Computed values

Crystal	Symmetry	Case	Theory	Result	measured
MnF<sub>2</sub> (manganous fluoride)	Fd-3m, No. 227	-	PBE	net magnetic moment 0.00 μB/atom	-
KAsTe<sub>2</sub>	C2/c, No. 15	-	r2SCAN	formation energy -0.51 eV/atom	-
CaAuP	P6<sub>3</sub>/mmc, No. 194	-	anisotropic Eliashberg theory in PBEsol	superconducting temperature by anisotropic Eliashberg theory 0.0 K	-
EuYN<sub>2</sub>	P4/nmm, No. 129	-	r2SCAN	net magnetic moment 1.50 μB/atom	-
NaBiTe<sub>2</sub>	R-3m, No. 166	-	r²SCAN+rVV10	volume 32.3 Å³/atom	-
AlN (aluminium nitride)	-	-	HSEsol	formation energy -1.60 eV/atom	formation enthalpy = -318 kJ/mol (298 K, Kubaschewski thermochemical tables)
MgCN<sub>2</sub> (magnesium carbodiimide)	I-42d, No. 122	-	PBE	formation energy -0.54 eV/atom	MgCN2 (R-3m): formation enthalpy = -60.3 kcal/mol (298 K)
CrBO<sub>3</sub> (chromium orthoborate)	R-3c, No. 167	-	r²SCAN+rVV10	formation energy -2.58 eV/atom	-
MgBeSiC<sub>2</sub>	P3m1, No. 156	-	r2SCAN	density 2.99 g/cm³; energy above competing phases 59 meV/atom; cohesive energy 5.23 eV/atom	-
NiMn<sub>2</sub>F<sub>6</sub>	P2, No. 3	-	r²SCAN+U	density 4.28 g/cm³	-
Cu<sub>2</sub>InGaTe<sub>4</sub>	I-4, No. 82	-	r2SCAN	density 5.92 g/cm³; energy above competing phases 4 meV/atom; cohesive energy 3.11 eV/atom	-
Sr(HSO<sub>4</sub>)<sub>2</sub>·H<sub>2</sub>O	C2, No. 5	-	an optimally tuned hybrid with spin-orbit coupling	calculated band gap 10.10 eV	-
PbCuO<sub>2</sub>	Imma, No. 74	-	HSE06	volume 14.3 Å³/atom	-
CsAgCu2Se2	P-31m	-	PBE	volume 33.0 Å³/atom	-
KNiCoTe<sub>2</sub>	I-4m2, No. 119	double counting: fixed, kelvin: 600	PBEsol+DMFT at 600 K with a fixed double counting, paramagnetic	paramagnet's gap by DMFT 0.0 eV; mass enhancement by DMFT 2.2; electronic heat capacity coefficient γ by DMFT, per formula unit 29.8 mJ/(mol K²); paramagnet's largest lasting local moment along one axis by DMFT 1.1 μB; largest instantaneous local moment along one axis by DMFT 1.68 μB	-
Sc2Ir5SiB2	P4/mbm	-	r2SCAN	density 13.94 g/cm³; energy above competing phases -25 meV/atom; cohesive energy 7.00 eV/atom; states at Fermi level 0.24 per eV per atom	-